Simulation summary

Tb3HO4 (P-6m2)
functional: r²SCAN
mass per unit volume: 8.21 g/cm3

orthorhombic CuYSe2 (Pnma)
functional: r²SCAN
ΔHf: -1.4 eV atom⁻¹

hexagonal Be3NiMn2 (P63/mmc)
functional: PBE
magnetic moment per atom: 0.0 μ_B/atom

tetragonal Hg2GeTe4 (I-42m)
functional: PBE
mass per unit volume: 6.48 g/cm3
E_compound − E_competing phases: 93 meV per atom
atomisation energy per atom: 2.00 eV atom⁻¹
DOS at EF: 0.14 per eV per atom

BaPt3Zn3Si2 (Cmcm)
functional: PBEsol
mass per unit volume: 9.91 g/cm3
DOS at EF: 0.31 per eV per atom

AcSiO2N (Cmc21)
functional: HSE06
theoretical band gap: 3.8 eV

trigonal HgNa2Se2 (P3m1)
functional: r²SCAN+rVV10
volume per atom: 25 Å3/atom

tetragonal ScCu3Sr4O8 (P4/mnc)
functional: a study of an altermagnet's splitting in HSE06 (with r²SCAN's k-mesh correction)
remark: from a coarse k-mesh
mean AM spin splitting at the HSE06 level: 0.066 eV

RbMnClF3 (P-62m)
functional: r²SCAN+U
ΔHf: -2.5 eV atom⁻¹

cubic ZnEu (Pm-3m)
functional: PBE
maximum on-site magnetic moment: 6.82 Bohr magnetons
magnetization: 0.00 T
spin polarization ratio at the Fermi energy (absolute value): 0.0 %
energy gain of the FM state over the most stable alternative spin configuration: -37 meV per magnetic atom

hexagonal KSiBO4 (P63)
functional: r²SCAN
optical dielectric constant calculated with r2SCAN: 2.55

orthorhombic NaKSiF6 (Pna21)
functional: r²SCAN
magnetic moment per atom: 0.0 μ_B/atom

rhombohedral Th3Gd2C (R-3m)
functional: r²SCAN
ΔHf: -0.1 eV atom⁻¹

rhombohedral HgBi2Te3 (R-3m)
functional: r²SCAN+rVV10
shear modulus G: 13 GPa
Young's modulus: 32 GPa

trigonal Nb2Co6Ba8O23 (P-3m1)
functional: r²SCAN+U
mass per unit volume: 6.32 g/cm3
E_compound − E_competing phases: 11 meV per atom

hexagonal SnPt2Gd (P63/mmc)
functional: PBE
volume per atom: 21 Å3/atom
expt.: volume 20.15 Å³/atom (diffraction)

orthorhombic Ga4Fe4Mn2ScGe2 (Immm)
functional: r²SCAN
volume per atom: 14 Å3/atom

rhombohedral RhNiF6 (R-3)
functional: PBE
maximum on-site magnetic moment: 1.71 Bohr magnetons
magnetization: 0.35 T
spin polarization ratio at the Fermi energy (absolute value): 97 %
energy gain of the FM state over the most stable alternative spin configuration: 17 meV per magnetic atom

tetragonal ZnLaGeH (P4/nmm)
functional: PBE
volume per atom: 17 Å3/atom

cubic TaUKO6 (F-43m)
functional: r²SCAN
volume per atom: 15 Å3/atom

monoclinic MoMnLa2O6 (P21/c)
functional: r²SCAN+U
ΔHf: -3.0 eV atom⁻¹

monoclinic NbNa3O4 (C2/m)
functional: HSE06
theoretical minimum direct band gap: 5.70 eV
mass per unit volume: 3.84 g/cm3
E_compound − E_competing phases: -94 meV per atom
expt.: density 3.84 g/cm³ (monoclinic)

delafossite AgCrO2 (R-3m)
functional: spin-polarised G₀W₀@HSE06 (with PBE+U's spin-orbit coupling added)
conduction band edge spin splitting (HSE06+G0W0 with SOC): 0.00 eV
G0W0(HSE06) quasiparticle gap including SOC: 3.43 eV
offset of the lowest unoccupied d level above the conduction band edge from HSE06-based G₀W₀ including spin-orbit coupling: 0.24 eV

rhombohedral CrPdNaF6 (R3)
functional: r²SCAN+rVV10
theoretical minimum direct band gap: 1.54 eV

trigonal LaRbS2 (P-3m1)
functional: r²SCAN
mass per unit volume: 3.83 g/cm3
E_compound − E_competing phases: 53 meV per atom
atomisation energy per atom: 4.78 eV atom⁻¹

pharmacolite (CaHAsO4·2H2O)
functional: r²SCAN+rVV10
ΔHf: -1.6 eV atom⁻¹

CsKPt (P63/mmc)
functional: r²SCAN+rVV10
mass per unit volume: 6.25 g/cm3
atomisation energy per atom: 2.59 eV atom⁻¹

rhombohedral SBr7B (R3m)
functional: r²SCAN+D4
volume per atom: 34 Å3/atom

NaRh6Sn4 (P-6m2)
functional: r²SCAN
theoretical band gap: 0.0 eV

monoclinic WFeSr2O6
functional: r²SCAN
maximum on-site magnetic moment: 3.65 Bohr magnetons
magnetization: 0.38 T
spin polarization ratio at the Fermi energy (absolute value): 100 %
energy gain of the FM state over the most stable alternative spin configuration: 38 meV per magnetic atom
expt.: ordered moment 3.86 μB (for Fe, 10 K, neutron powder diffraction)

monoclinic CrKCl3 (P21/c)
functional: r²SCAN+U+rVV10
magnetic moment per atom: 0.0 μ_B/atom

Ta2VO6 (P42/mnm)
functional: PBEsol+DMFT at 600 K, paramagnetic
maximum instantaneous local moment along a single axis (DMFT): 3.00 Bohr magnetons
DMFT long-time local moment along one axis in the paramagnetic state, maximum over sites: 2.9 Bohr magnetons
Eg (DMFT, paramagnetic): 2.3 eV